{"formula": "CsCl-type MgAg", "xc": "DFT (r2SCAN)", "average volume per atom [Å³ per atom]": 18.0, "experiment": "volume = 18.16 Å³/atom (diffraction)"}
{"formula": "Sr3Ni2Al9(001)", "sg": "Immm, No. 71", "case": "no spin", "xc": "r²SCAN+rVV10", "surface energy per unit area [J m⁻²]": 1.02}
{"formula": "Ruddlesden–Popper Sr3Ti2O7", "sg": "I4/mmm", "xc": "the study of doping limits (r²SCAN, against HSE06's band edges)", "n-type doping limit below the conduction band minimum [eV]": -1.34, "lowest Fermi level attainable by p-type doping, referenced to the VBM [eV]": 1.29}
{"formula": "Ca4NF5", "sg": "Immm, No. 71", "xc": "hybrid DFT (HSE06)", "calculated Eg (direct) [eV]": 3.58, "volumetric mass density [g/cc]": 2.96, "formation energy ΔEcp relative to the most competing phases [meV atom⁻¹]": 32}
{"formula": "Ba6Al2O8(O2)", "sg": "I4/m", "case": "(301) surface", "xc": "DFT (r2SCAN)", "surface energy per unit area [J m⁻²]": 0.62}
{"formula": "Bi10Te3(0001)", "sg": "R-3m, No. 166", "case": "another cut", "xc": "DFT (r2SCAN)", "surface energy per unit area [J m⁻²]": 0.15}
{"formula": "SrSc2S4", "sg": "Pnma", "xc": "DFT (r2SCAN)", "shear modulus [GPa]": 43, "Young modulus [GPa]": 108}
{"formula": "Zr4PtGa", "sg": "P4/mcc, No. 124", "xc": "DFT (r2SCAN)", "average volume per atom [Å³ per atom]": 20.4}